Compound	Space group	Method	Remark	Result	observed
Na2AuP	Cmcm	hybrid DFT (HSE06)	with a line 88% as strong at 317 cm⁻¹	ν of the strongest IR band at the HSE06 level 250 cm^-1	-
CeV4O12	Pbcn	hybrid DFT (HSE06)	-	ν of the strongest IR band at the HSE06 level 787 cm^-1; IR intensity of the strongest mode (HSE06) 8081 km/mol per formula unit; volume-normalized sum of all IR mode intensities calculated with HSE06 101.79 km/mol per Å³; HSE06-calculated ratio of the strongest infrared line's strength to the summed strength of all lines 27 %; HSE06 maximum zone-center phonon frequency without the non-analytical term correction 1077 cm^-1	-
NaFe(SeO$_{3}$)$_{2}$	P$\bar{3}$m1, No. 164	hybrid DFT (HSE06)	-	ν of the strongest IR band at the HSE06 level 708 cm^-1; IR intensity of the strongest mode (HSE06) 3777 km/mol per formula unit; volume-normalized sum of all IR mode intensities calculated with HSE06 43.97 km/mol per Å³; HSE06-calculated ratio of the strongest infrared line's strength to the summed strength of all lines 54 %; HSE06 maximum zone-center phonon frequency without the non-analytical term correction 856 cm^-1	-
cubic Cu$_{2}$O(SeO$_{3}$)	-	hybrid DFT (HSE06)	-	ν of the strongest IR band at the HSE06 level 741 cm^-1; IR intensity of the strongest mode (HSE06) 958 km/mol per formula unit; volume-normalized sum of all IR mode intensities calculated with HSE06 36.67 km/mol per Å³; HSE06-calculated ratio of the strongest infrared line's strength to the summed strength of all lines 29 %; HSE06 maximum zone-center phonon frequency without the non-analytical term correction 855 cm^-1	highest zone-centre phonon = 831 cm⁻¹ (cubic P2_13, single crystal, 20 K, IR reflectance)